DFT (r2SCAN) run on half-Heusler PbPdZr (F-43m, no. 216), (331) face (remark: may be polar) finished: surface energy σ = 1.67 J m⁻²
r2SCAN+D4 run on pilsenite (Bi4Te3) (R-3m), (10-14) surface finished: work function Φ = 4.34 eV
DFT (r2SCAN) run on Nb3O (R-3c, no. 167) finished: ΔEf = -0.97 eV/atom
r2SCAN+rVV10 run on PF5 (P6_3/mmc, no. 194), (10-11) face finished: surface energy σ = 0.11 J m⁻²
r2SCAN+rVV10 run on InSb2Se3 (P-1, no. 2) finished: ΔEf = -0.33 eV/atom
DFT-PBEsol run on Sn3Zr5 (P6_3/mcm, no. 193) finished: ΔEf = -0.63 eV/atom [experiment: formation enthalpy = -569.6 kJ/mol (direct synthesis calorimetry)]
PET-OMATPES, in a cluster expansion on structures that the potential relaxed and DFT didn't run on V4MgCu3O14 (P1, no. 1), pair: Cu Mg (remark: not scaled to DFT) finished: antisite fraction at 1000 K (MLIP cluster expansion scaled to DFT) = 75 %, ordering energy ΔE_ord (CE of a machine-learned interatomic potential, with scaling to DFT) = 0.0 meV per atom
hybrid DFT (HSE06) run on GeSiS3 (P2_1/c, no. 14) finished: magnetization M = 0.00 μ_B/atom